Calculated properties

[r2SCAN] potassium chlorostannate (K2SnCl6) [P-3m1]: CBM effective mass = 0.63 m_0
[SCAN] vanadium metal (V) [Pm-3n]: density of states within about 0.2 eV of the Fermi energy = 1.209 states/eV per atom, E − E_bcc = 45.13 meV/atom
[PET-OMat-S (machine-learned potential)] kesterite-type copper zinc tin selenide, +0.5% equibiaxial strain in (100) (remark: without LO-TO splitting): ω_max(Γ) = 209 cm-1 [measured: unstrained Cu2ZnSnSe4 (I-4): highest zone-centre phonon = 236 cm⁻¹ (powder, Raman)]
[PBEsol] stannite Zn2CuInS4: E_form = -0.7 eV atom⁻¹
[HSE06] Zn4S3Se [Pmm2]: computed energy gap = 3.0 eV
[HSE12s+SOC] NiRhAl2 [R3m], lattice parameters set to NiAgAl2 values: computed energy gap = 0.0 eV
[EAM (force field)] Ti3Au [P4/mmm], +2% equibiaxial strain in (001) (remark: doubtful: it relaxed to a cell whose proportions differ from the given one's by over 8%; without LO-TO splitting): ω_max(Γ) = 257 cm-1
[MACE-MPA-0 (machine-learned potential)] Mg3ZnSe4 [Cm]: E_form = -1.1 eV atom⁻¹